First-principles data

compound; symmetry; system; functional; remark; cell volume per atom [Å³/atom]; experiment
monoclinic Sc2Ge2S7; C2/m; -; DFT-PBEsol; -; 23; -
MoO3; Cmcm; +0.5% uniaxial strain along [010]; r²SCAN+rVV10; -; 12; unstrained MoO3 (Pnma): volume 12.68 Å³/atom (293 K, diffraction)
tetragonal Cu5Ni4; I4/mmm; -; HISS; doubtful; 12; -
Na2CrO4; R-3; +0.5% biaxial strain in the (0001) plane; DFT-PBEsol; -; 15; unstrained Na2CrO4 (Cmcm): volume 13.84 Å³/atom (diffraction)